Simulation summary

We ran OFR2 on ordered CdS0.75Se0.25 [C2/m] (remark: doubtful: the gap is so narrow that the bands may be crossed or inverted) and found that its theoretical energy gap is 0.1 eV.

We ran HSEsol on KAgF6 [R-3m] and found that its theoretical energy gap is 3.6 eV.

When Hf1 Pt1 Si2 [Pmn2_1] is calculated with r2SCAN+rVV10, the theoretical energy gap is 0.0 eV.

We ran TASK on a (100) slab of As1 F5 Fr2 O1 [I4mm] (12.7 Å thick) and found that its theoretical energy gap is 5.1 eV.

We ran DFT (PBEsol) on a (010) slab of Al1 Pd2 Sr1 [Pmmn] (3.4 Å thick) and found that its theoretical energy gap is 0.0 eV.

When Te3As4 [C2/m] is calculated with HSE06+D3(BJ), the theoretical energy gap is 0.0 eV.

We ran OFR2 on As1 Ir1 Zr1 [Imm2] and found that its theoretical energy gap is 0.0 eV.

When Ruddlesden-Popper Sr2TiO4 [I4/mmm] is calculated with DFT-LDA, the theoretical energy gap is 1.9 eV. In the lab, Sr2TiO4 (I4/mmm) shows a band gap of 3.5 eV (powder, UV-Vis against BaSO4).

When a (010) slab of Nb1 P1 Ta2 [Cmcm] (14.4 Å thick) is calculated with mBEEF, the theoretical energy gap is 0.0 eV.

We ran r2SCAN meta-GGA on the (100) surface of Ta2VSi2 [P4/mbm] (6.4 Å film) and found that its theoretical energy gap is 0.0 eV.

We ran DFT (PBEsol) on a (110) slab of Mn3 Ta1 Ti2 [P4/mmm] (4.2 Å thick) and found that its theoretical energy gap is 0.0 eV.

We ran PBEsol+DMFT on Fe1 Pt2 [P-62m] and found that its theoretical energy gap is 0.0 eV.

When a (11-20) slab of Ba1 Ga1 Pd1 Sr1 [R3m] (8.9 Å thick) is calculated with rev-vdW-DF2, the theoretical energy gap is 0.0 eV.

We ran HSE06 hybrid DFT on the (110) surface of LiFeSi2O6 [C2/c] (12.6 Å film) (remark: not the ground state; doubtful: two programs disagree under PBEsol) and found that its theoretical energy gap is 3.7 eV.

When ordered Cs1.5Rb0.5NaAs [P3m1] is calculated with MS-B86bl, the theoretical energy gap is 0.7 eV.

We ran BEEF-vdW on a (010) slab of Mn2 S4 Ti1 [C2/m] (8.2 Å thick) and found that its theoretical energy gap is 0.0 eV.

We ran HISS+SOC on a (100) slab of Bi4 Ni1 [P4/nbm] (6.5 Å thick) and found that its theoretical energy gap is 0.0 eV.

We ran r2SCAN meta-GGA on Pd1 Pt3 Sc2 Zn3 [Cm] and found that its theoretical energy gap is 0.0 eV.

When a (110) slab of Ag4 Cu1 Zn5 [P4/mmm] (8.3 Å thick) is calculated with r2SCAN meta-GGA, the theoretical energy gap is 0.0 eV.

We ran r2SCAN+SOC on Mo1 V9 [C2/m] and found that its theoretical energy gap is 0.0 eV.

We ran HSE06 hybrid DFT on Cd4 Hg1 S6 Zn1 [Cm] and found that its theoretical energy gap is 1.7 eV.

When a (11-20) slab of ordered InTe0.5Se0.5 [R-3m] (6.4 Å thick) is calculated with DFT-LDA, the theoretical energy gap is 0.0 eV.

When a (10-10) slab of Bi2 La6 Zn1 [P-62m] (22.4 Å thick) is calculated with HISS, the theoretical energy gap is 0.0 eV.

When an atomically thin sheet of Hg1 Se2 Te1 [C2/m] (thickness of 5 layers) is calculated with HSEsol, the theoretical energy gap is 1.1 eV.